DFT results

| compound | symmetry | case | measured | method | remark | result |
|---|---|---|---|---|---|---|
| trigonal Mg₃Cd₃S₅Te | P3m1 | - | - | r²SCAN0 | - | volume 25.2 Å³/atom |
| cubic WV₄Ti | F4̄3m | +2% biaxial strain in (001), no Poisson relaxation | - | DFT-PBEsol | - | calculated band gap 0.00 eV |
| rhombohedral Sc₂Mg₃ | R3̄m | - | - | SevenNet-l3i5 (machine-learned potential) | - | lowest optical phonon at the zone centre (negative if imaginary) 69.06 cm⁻¹ |
| wurtzite MgTe | P63mc | -3% uniaxial strain along [11-20] | unstrained MgTe (P63mc): volume 33.00 Å³/atom (diffraction) | DFT (r2SCAN) | - | volume 33.4 Å³/atom |
| tetragonal ZnPt₂Ni | P4/mmm | at the lattice parameters of NiCu₂Zn | - | WC | doubtful | mean Fermi velocity 3.800 10⁵ m/s |
| tetragonal ordered Ti₂CoAl₂.₅Ga₀.₅ | I4/mmm | - | - | DFT-PBEsol | - | net moment 0.03 μB/atom |
| tetragonal Rh₃Ti₂Mg | P4/mmm | - | - | DFT-PBEsol | - | density of states within about 0.2 eV of the Fermi level 0.687 states/eV per atom; shear modulus (Hill average) 68.30 GPa; Young's modulus (Hill average) 179.8 GPa; elastic constant C11 243.2 GPa; elastic constant C12 148.6 GPa; elastic constant C13 114.0 GPa |
| monoclinic Ba₃SiSe₂S₂O | Cm | - | - | r²SCAN+D3(BJ)-ATM | - | energy of formation -2.16 eV/atom |
| rhombohedral NbIn₂LiO₆ | R3 | - | - | mTASK | - | hole mass (harmonic mean over directions) 2.409 m_e |
| rhombohedral MnVZr₂ | R3̄m | - | - | DFT (r2SCAN) | doubtful | bulk modulus 83 GPa |
| TaTi3C2 | Pm | - | - | DFT (r2SCAN) | - | energy of formation -0.74 eV/atom |
| trigonal LaMg₂As₂ | P3̄m1 | - | - | HSE12 | - | density of states within about 0.2 eV of the Fermi level 0.280 states/eV per atom |
| CaLa2Zn | P4/mmm | +1.6% biaxial strain in the (100) plane | - | hybrid DFT (HSE06) | - | density of states within about 0.2 eV of the Fermi level 0.687 states/eV per atom; mean Fermi velocity 3.061 10⁵ m/s; energy relative to the unstrained cell 2.855 meV/atom; mean in-plane stress, positive in tension 0.756 GPa |
| LuAuO2 | P63/mmc | on the lattice of ScAuO2 | - | DFT (LDA) | - | calculated band gap 1.86 eV |
| trigonal AlGa₂BP₄ | P3m1 | - | - | OFR2 | - | energy of formation -0.32 eV/atom |
| cubic WCs₂Br₆ | Fm3̄m | - | - | hybrid DFT (HSE06) | doubtful: a missing or small moment may come from starting with too little spin, or none | calculated band gap 0.00 eV |
| CsRbAuF6 | Cm | +2% biaxial strain in the (010) plane | - | PET-MAD-S 1.6 (machine-learned potential) | without LO-TO splitting | top optical phonon 578 cm-1 |
| chalcopyrite ZnSiN₂ | - | +2% biaxial strain in (110), no Poisson relaxation | - | PET-OMat-S (machine-learned potential) | - | energy relative to the unstrained cell 11.59 meV/atom; mean in-plane stress, positive in tension 8.435 GPa |
| tetragonal Co₂CdP₂ | I4/mmm | - | - | optB88-vdW | - | volume 13.7 Å³/atom |
| tetragonal TiZnAg₂Te₄ | I4̄ | - | - | PET-OMat-S (machine-learned potential) | - | volume 31.6 Å³/atom |
| rhombohedral HfGa₂MgO₆ | R3 | - | - | hybrid DFT (HSE06) | - | lowest optical phonon at the zone centre (negative if imaginary) 144.5 cm⁻¹ |
| tetragonal ScLuAs₂O₈ | I4̄m2 | +3% [001]/[100] shear strain | - | optB88-vdW | - | energy relative to the unstrained cell 3.065 meV/atom; shear stress 2.193 GPa |
| rhombohedral ordered AlP₀.₅As₀.₂₅Sb₀.₂₅ | R3m | P = 8 GPa | - | hybrid DFT (HSE06) | - | calculated smallest direct gap 1.552 eV |
| fluorite-type YH₂ | - | - | volume 11.71 Å³/atom (diffraction) | rMS-RPBEl | - | volume 11.9 Å³/atom |